We ran r2SCAN on K$_{2}$AlF$_{5}$ (P4/mmm) and found that its atomic volume is 16.1 Å3/atom. In experiments on K2AlF5 (P4/mmm), the volume is 16.45 Å³/atom (diffraction).

We ran r2SCAN on Ti2NbCo3 (Imma) and found that its atomic volume is 13.8 Å3/atom.

When Li$_{2}$ThN$_{2}$ (P$\bar{3}$) (spin polarization neglected) is calculated with r2SCAN, the atomic volume is 13.0 Å3/atom. Experiment gives Li2ThN2 (P-3) a volume of 13.11 Å³/atom (diffraction).

We ran r2SCAN on Zr$_{3}$InH$_{2}$ (Ama2) and found that its atomic volume is 16.1 Å3/atom.

We ran r2SCAN on ordered Hf$_{0.5}$Ti$_{0.5}$Ir$_{3}$ (P4/mmm) and found that its atomic volume is 14.8 Å3/atom.

When ThNiAg (P$\bar{6}$2m) is calculated with r2SCAN, the atomic volume is 20.0 Å3/atom.

We ran r2SCAN on La$_{4}$Cu$_{2}$O (I4/mmm) and found that its atomic volume is 25.6 Å3/atom.

When KHo2CuSe4 (Cmcm) is calculated with r2SCAN, the atomic volume is 25.2 Å3/atom. In experiments on it, the volume is 25.16 Å³/atom (diffraction).

We ran r2SCAN on PrYCo$_{4}$ (F$\bar{4}$3m) and found that its atomic volume is 16.0 Å3/atom.

When Mg$_{30}$ZnSnO$_{32}$ (P4/mmm) is calculated with r2SCAN+U, the atomic volume is 9.6 Å3/atom.

We ran r2SCAN on Zr$_{4}$Co$_{7}$Ge$_{6}$ (Im$\bar{3}$m) and found that its atomic volume is 14.2 Å3/atom.

We ran r2SCAN on Nb$_{13}$In$_{3}$ (Fm$\bar{3}$) and found that its atomic volume is 18.6 Å3/atom.

We ran r2SCAN+rVV10 on NdSiS$_{3}$ (P2$_{1}$/c) and found that its atomic volume is 22.2 Å3/atom.

We ran r2SCAN+rVV10 on tetragonal BaZn$_{2}$As$_{2}$ and found that its atomic volume is 22.6 Å3/atom. Experimentally, BaZn2As2 (Pnma) has a volume of 23.19 Å³/atom (diffraction).

We ran r2SCAN on CaGe4O9 (C2) and found that its atomic volume is 12.1 Å3/atom.

We ran r2SCAN on ScPdCu$_{4}$ (F$\bar{4}$3m) and found that its atomic volume is 13.4 Å3/atom.